DFT results

Ba2ThAg2Se5 [C2/m, no. 12] / MS1 (remark: doubtful: it includes the strain energy of another functional's geometry) / heat of formation -1.5 eV atom⁻¹
PtAu3 [P-6m2, no. 187] / r2SCAN+SOC (remark: doubtful: it includes the strain energy of another functional's geometry) / heat of formation 0.0 eV atom⁻¹
AgInGa4Te8 [C2, no. 5] / DFT (PBEsol) / heat of formation -0.3 eV atom⁻¹
UBiTe [P4/nmm, no. 129] / hybrid DFT (HSE06) (remark: doubtful: it includes the strain energy of another functional's geometry) / heat of formation -1.0 eV atom⁻¹
lakargiite (CaZrO3) / DFT (PBEsol) / heat of formation -3.4 eV atom⁻¹; vs observed: formation enthalpy -1776 kJ/mol, or -3.682 eV/atom (powder, 298.15 K, hydrofluoric acid solution calorimetry)
FePd2Ni6 [C2/m] / hybrid DFT (HSE06) (remark: doubtful: it includes the strain energy of another functional's geometry) / heat of formation -0.2 eV atom⁻¹
Ba2ZnAgPb2 [C2/m, no. 12] / SevenNet-l3i5 (machine-learned potential) / heat of formation -0.4 eV atom⁻¹
VPtS2Se2 [C2/m, no. 12] / rVV10 / heat of formation -0.6 eV atom⁻¹